Simulation summary

* hexagonal close-packed Na: PBE volume 37.1 Å³/atom; vs expt.: volume = 37.81 Å³/atom (5 K, diffraction)
* ordered SrHf$_{0.5}$Ti$_{0.5}$O$_{3}$ (#25), uniaxially strained by +0.75% along [100]: PBEsol volume 13.0 Å³/atom